{"formula": "Ti2Rh", "sg": "I4/mmm, tetragonal", "case": "-1.2% biaxial strain parallel to (001)", "xc": "PET-OMAD-S (machine-learned potential)", "volume per atom [Å^3/atom]": 14.7}
{"formula": "AgCd2AlSe4", "sg": "I-4, tetragonal", "case": "2 GPa", "xc": "LDA", "calculated band-gap energy [eV]": 0.68}
{"formula": "Li3Ti3Ir3SnSi2", "sg": "Imm2", "case": "+2.25% biaxial strain in the (100) plane", "xc": "rev-vdW-DF2", "volume per atom [Å^3/atom]": 14.4}
{"formula": "Ti3Pd2Zn", "sg": "P4mm", "xc": "optB86b-vdW", "near-Fermi-level density of states (DOS, window half-width ≈ 0.2 eV) [states/eV per atom]": 0.839, "spin polarisation near the Fermi level [%]": -8.99, "maximum spin magnetic moment on a single atom [Bohr magnetons]": 0.489}
{"formula": "Hf2CuPd", "sg": "Fm-3m, cubic", "xc": "PBEsol", "compression modulus [GPa]": 154}
{"formula": "Ba3SrCd2S6", "sg": "Cm", "xc": "PBEsol", "static εr": 15.8}
{"formula": "CF5NS2", "sg": "P-1", "case": "at 2 GPa", "xc": "MACE-MPA-0+D3(BJ) (machine-learned potential)", "volume per atom [Å^3/atom]": 13.1, "experimental value": "CF5NS2 (P-1) at ambient pressure: volume 15.72 Å³/atom (diffraction)"}
{"formula": "Cu6AlGa", "sg": "P-6m2", "xc": "r2SCAN+SOC", "volume per atom [Å^3/atom]": 12.1}
{"formula": "Cs2LaBiS4", "sg": "P2/m", "case": "on the lattice of Rb2LaBiS4", "xc": "r2SCAN", "lowest optical-branch frequency at the BZ center (negative for an imaginary mode) [1/cm]": 22.45, "average ε∞": 5.717, "mean long-wavelength refractive index": 2.391}
{"formula": "PdAl2", "sg": "P-62m, hexagonal", "xc": "AM05", "near-Fermi-level density of states (DOS, window half-width ≈ 0.2 eV) [states/eV per atom]": 0.334}
{"formula": "ZnCu2SiS4", "sg": "Pmn2_1, orthorhombic", "xc": "HSE06", "theoretical density [g/cm^3]": 3.951, "mean nearest-neighbour (NN) spacing [Å]": 2.205, "a-axis length [Å]": 7.353, "b [Å]": 6.482, "unit cell dimension c [Å]": 6.151, "average of the 4 shortest interatomic distances from the Zn site [Å]": 2.364, "experimental value": "density 3.964 g/cm³ (orthorhombic, calculated from X-ray cell), a = 7.437, b = 6.4, c = 6.139 Å (296 K, diffraction, on the paper's own axes)"}
{"formula": "W2AlSb3", "sg": "P-4m2", "xc": "MACE-MPA-0 (machine-learned potential)", "remark": "doubtful: the cell is unstable against strain in DFT", "isotropic shear modulus μ (Hill approximation) [GPa]": 37.89, "Young's modulus (Voigt–Reuss–Hill average) [GPa]": 104.5, "stiffness matrix element C11 [GPa]": 174.2, "stiffness matrix element C12 [GPa]": 165.7, "stiffness matrix element C13 [GPa]": 100.9, "stiffness matrix element C33 [GPa]": 219.5}